DFT results

[PBEsol] FePt (space group Imm2, orthorhombic): V/N = 13.4 Å^3/atom; vs experimental value: FePt (P4/mmm): volume 13.70 Å³/atom (diffraction)
[PBEsol] MgIr2O4 (space group Fd-3m, cubic), biaxial ε∥ = +2%, (001) plane: V/N = 11.7 Å^3/atom
[PBE+D3] NaI (space group Fm-3m): V/N = 32.9 Å^3/atom; vs experimental value: volume 33.90 Å³/atom (diffraction)
[LDA] Hg3CdS2Te2 (space group P4/mmm, tetragonal): V/N = 23.6 Å^3/atom
[r2SCAN] La5Pb3 (space group P6_3/mcm, hexagonal), biaxial ε∥ = -1.2%, (0001) plane: V/N = 35.0 Å^3/atom
[LDA] Ge2BiSbTe5 (space group R3m, rhombohedral), biaxial ε∥ = -1.5%, (0001) plane: V/N = 29.0 Å^3/atom
[PBE] Na3Cu3NAs (space group Pmmm, orthorhombic): V/N = 27.0 Å^3/atom
[PBEsol] La2CoO4 (space group I4/mmm, tetragonal), biaxial ε∥ = +2.4%, (001) plane: V/N = 13.2 Å^3/atom; vs experimental value: unstrained La2CoO4 (Cmce): volume 13.50 Å³/atom (diffraction)